DFT results

[SCAN] dithallium tritelluride [#9]: volume = 35 Å³/atom; vs observed: volume 32.91 Å³/atom (diffraction)
[GGA-PBE] ErAu [Pm-3m]: volume = 23 Å³/atom; vs observed: volume 22.08 Å³/atom (diffraction)
[PBE+D3] huntite-type gadolinium ferroborate (remark: D3 may have made this false): volume = 10 Å³/atom; vs observed: volume 9.87 Å³/atom (297 K, diffraction)
[OFR2] elemental thallium [#194]: volume = 29 Å³/atom; vs observed: volume 28.04 Å³/atom (5 K, diffraction)
[MS2] OsSe2 [Pa-3]: volume = 17 Å³/atom; vs observed: volume 17.52 Å³/atom (diffraction)
[rev-vdW-DF2] pyrope (Al2Mg3O12Si3): volume = 10 Å³/atom; vs observed: volume 9.39 Å³/atom (diffraction)
[B3LYP] protonated trititanate [#12]: volume = 12 Å³/atom; vs observed: volume 11.31 Å³/atom (300 K, diffraction)
[GGA-PBEsol] Ag8GeS6 [Pna21] (remark: it relaxed far from the starting structure): volume = 19 Å³/atom; vs observed: volume 19.99 Å³/atom (diffraction)
[HSE06+D3] InLa4S9Sb [#92]: volume = 24 Å³/atom; vs observed: volume 24.90 Å³/atom (293 K, diffraction)
[r²SCAN+rVV10] L12 PdAu3 [Pm-3m]: volume = 17 Å³/atom
[HSE06+D3] CsCl-type AlPd: volume = 14 Å³/atom
[PBE+D3] scheelite lithium gadolinium tetrafluoride: volume = 13 Å³/atom
[revPBE] europium(III) vanadate [#141]: volume = 15 Å³/atom
[r²SCANh] L21 AlNi2Zr: volume = 14 Å³/atom
[AM05] calcium boride [#221]: volume = 10 Å³/atom; vs observed: volume 10.21 Å³/atom (diffraction)
[optB86b-vdW] TbIG [#230]: volume = 12 Å³/atom; vs observed: volume 12.02 Å³/atom (diffraction)
[GGA-PBEsol] α-As2BaZn2: volume = 22 Å³/atom; vs observed: volume 23.19 Å³/atom (diffraction)
[r²SCAN] CoSn-type PbRh: volume = 21 Å³/atom; vs observed: volume 20.61 Å³/atom (diffraction)
[LDA] B2 HfRu: volume = 16 Å³/atom; vs observed: volume 16.90 Å³/atom (diffraction)
[vdW-DF-cx] Ruddlesden-Popper Sr2TiO4 [I4/mmm]: volume = 13 Å³/atom; vs observed: volume 13.58 Å³/atom (diffraction)
[GGA-PBEsol] Ag2Y [#139]: volume = 20 Å³/atom
[rev-vdW-DF2] Br9Rb3Sb2 [#164]: volume = 36 Å³/atom; vs observed: volume 37.89 Å³/atom (diffraction)
[GGA-PBE] α-GeSe [Pnma]: volume = 25 Å³/atom; vs observed: volume 22.57 Å³/atom (diffraction)
[PBE+D3] niobium(V) iodide [#2]: volume = 37 Å³/atom; vs observed: volume 37.95 Å³/atom (diffraction)
[PBE0] C15 Pt2Tm: volume = 18 Å³/atom; vs observed: volume 17.97 Å³/atom (diffraction)
[GGA-PBEsol] zirconium trisulphide [#11]: volume = 21 Å³/atom
[r²SCANh] α-pentatantalum trisilicide [#140]: volume = 16 Å³/atom; vs observed: volume 15.44 Å³/atom (diffraction)
[GGA-PBE] Au3Hf [#59]: volume = 18 Å³/atom
[r²SCAN+D3] orthorhombic palladium disulfide: volume = 19 Å³/atom; vs observed: volume 18.99 Å³/atom (diffraction)
[B3LYP] γ-dinickel orthosilicate: volume = 10 Å³/atom; vs observed: volume 9.30 Å³/atom (296 K, diffraction)
[optB86b-vdW] cubic potassium zinc trifluoride: volume = 14 Å³/atom; vs observed: volume 13.29 Å³/atom (diffraction)
[GGA-PBEsol] HgCl [I4/mmm]: volume = 27 Å³/atom; vs observed: volume 27.35 Å³/atom (diffraction)